DFT results

Compound	Space group	System	observed	Functional	Remark	Result
AgCoP	F4̄3m	lattice parameters set to RhCoP values	-	WC	-	net magnetic moment 0.00 μB/atom
ordered ZnS₀.₂₅Se₀.₅Te₀.₂₅	Cm	-	-	DFT (PBEsol)	-	hole mass (harmonic mean over directions) 0.240 m_e; shear modulus (Hill average) 28.64 GPa; Young's modulus (Hill average) 74.67 GPa; Poisson's ratio (Hill average) 0.304; longitudinal speed of sound in a polycrystal 4.389 km/s; transverse speed of sound in a polycrystal 2.330 km/s
ordered NbAs₀.₁₂₅P₀.₈₇₅	Cmm2	-	-	DFT-LDA	-	density of states within about 0.4 eV of the Fermi level 0.283 states/eV per atom
As₂PdPt₂	R3̄m	lattice parameters set to PdPt₂Sb₂ values	-	HSE06 hybrid DFT	-	lowest optical phonon at the zone centre (negative if imaginary) -62.75 cm⁻¹
Ti3Cu2	I4/mmm	at 8 GPa	-	BLYP	-	density of states within about 0.2 eV of the Fermi level 1.056 states/eV per atom
ordered Cs₀.₅Rb₀.₅CdSb	P4mm	-	-	r2SCAN meta-GGA	-	density of states within about 0.2 eV of the Fermi level 0.076 states/eV per atom
fluorite-type CoSi₂	-	-	volume = 12.87 Å³/atom (diffraction)	r2SCAN meta-GGA	-	volume 12.5 Å³/atom
CdMg₅SSe₃Te₂	Pmm2	-	-	r2SCAN meta-GGA	-	formation energy -1.17 eV/atom
B3As2Sb	P3m1	-	-	r2SCAN meta-GGA	-	lattice constant a 3.502 Å; lattice constant c 8.586 Å; density 5.537 g/cm³; mean distance to the nearest neighbour 2.095 Å; shortest distance from As to its first shell of neighbours 2.053 Å; longest distance from As to its first shell of neighbours 2.130 Å
GaInTe	P3m1	uniaxial strain ε = +1% along [0001]	-	DFT-LDA	-	density of states within about 0.2 eV of the Fermi level 0.328 states/eV per atom; mean Fermi velocity 8.074 10⁵ m/s; energy relative to the unstrained cell 0.189 meV/atom; uniaxial stress, positive in tension 0.288 GPa
HfNO₂Y	I2₁2₁2₁	-	-	r2SCAN+D3(BJ)	-	formation energy -3.13 eV/atom
In2Al2N3As	Cm	-	-	r2SCAN meta-GGA	-	volume 15.6 Å³/atom
CaLaNO	R3m	-	-	DD-RSH-CAM	-	calculated smallest direct gap 3.536 eV
AlBaGaO₄	P1	-	-	DFT (PBEsol)	-	shear modulus (Hill average) 36.61 GPa; Young's modulus (Hill average) 95.02 GPa; highest zone-centre vibration of the computed cell 852.9 cm⁻¹; Poisson's ratio (Hill average) 0.298; longitudinal speed of sound in a polycrystal 5.231 km/s; transverse speed of sound in a polycrystal 2.807 km/s
MgPSbSi	I2₁2₁2₁	-	-	HSE06 hybrid DFT	-	calculated smallest direct gap 1.332 eV
Ag₂BaS₂	I4/mmm	-	Ag2BaS2 (P-3m1): volume = 23.97 Å³/atom (diffraction)	r2SCAN-L	-	volume 22.8 Å³/atom
ordered MgGe₂S₁.₅Se₁.₅	Cm	-	-	DFT-LDA	-	calculated band gap 0.50 eV
CTa₄	I4₁/amd	-	-	AM05	-	calculated band gap 0.00 eV
O₃W	P2₁/c	under +2.4% shear between [001] and [010]	unstrained O3W (monoclinic, P21/c): band gap = 2.8 eV	HSE06 hybrid DFT	-	calculated smallest direct gap 3.049 eV
Be2Cd2STe3	P-4m2	-	-	MACE-MPA-0 (machine-learned potential)	-	elastic constant C44 14.35 GPa; Poisson's ratio (Hill average) 0.359; longitudinal speed of sound in a polycrystal 3.707 km/s; transverse speed of sound in a polycrystal 1.736 km/s; elastic Debye temperature 195.5 K
AsBiCu₂Sb₂Sn₂	C2	-	-	DFT-LDA	doubtful: it relaxed to a cell whose proportions differ from the given one's by over 8%	density of states within about 0.2 eV of the Fermi level 0.414 states/eV per atom
AgSSeY	Cmm2	-	-	PET-MAD-S 1.6 (machine-learned potential)	-	lowest optical phonon at the zone centre (negative if imaginary) 24.20 cm⁻¹
Mo₅V₃	P4/mmm	-	-	SG4	-	volume 14.4 Å³/atom
Al₃Co₂Ni	P4/mmm	-	-	DFT (PBEsol)	without LO-TO splitting	highest zone-center phonon frequency 390 cm-1